Simulation summary

We ran DFT-PBEsol on WNb2VO8 [Pm] (-3% axial strain in the [100] direction) and found that its longest distance from O to its first shell of neighbours is 2.066 Å and its mean transverse strain is 1.158 %. When a sheet of W2VS4Se2 is calculated with DFT-r2SCAN, the net moment is 0.1 μB per atom. Experiment gives Mg2Sn (Fm-3m) at ambient pressure a volume of 25.73 Å³/atom (diffraction). When cubic dimagnesium stannide (at p = 1.5 GPa) is calculated with DFT (LDA), the volume is 24 Å³ per atom. We ran B3PW91 on GeSi2 [P-3m1] and found that its theoretical band gap is 1.6 eV. We ran DFT-PBEsol on Ca3Ag3As2P [P3] and found that its volume is 20 Å³ per atom. We ran PBE+D3(BJ) on TeCrO6 [Pm] (remark: doubtful) and found that its mean electron mass is 0.95 electron masses. When In5P2As3 [Imm2] is calculated with GFN1-xTB (tight binding), the bulk modulus is 58 GPa. When YScInN3 [I4mm] is calculated with SCAN (remark: doubtful), the mean electron mass is 0.34 electron masses.